compound	space group	case	theory	computed band gap [eV]	expt.
Ag2Cu3Al3	R32	on the lattice of Ag2Zn3Al3	OFR2	0.00	-
La3YO	Pm-3m	at 2 GPa	r²SCAN	0.00	-
Co2AlGe	#123	-	LAK	0.00	-
Cd2ZnSe3	#119	pressurized to 1.5 GPa	r2SCAN0	2.68	Cd2ZnSe3 (alloy, P63mc) at ambient pressure: band gap = 1.99 eV (295 K, photoluminescence)
GaAl4BAs6	#8	-	HSE06	1.33	-
ordered SrTe0.25Se0.75	#166	-	r²SCAN	2.18	-
Y3LiNiCuAl3	#174	-	MS0	0.00	-
YCd2	P6/mmm	-	PBEsol	0.00	-
Na2HgTe2	#11	-	AM05	0.00	-
ordered P2Se0.5S0.5	#2	-	rVV10	0.00	-
CaPdAuGa2	#119	-	r²SCAN	0.00	-
CdAl2S4	#87	-	HSE06	3.02	CdAl2S4 (I-4): optical gap = 3.94 eV (assuming a direct transition, at 85 K, from optical transmittance and reflectance, on a single crystal)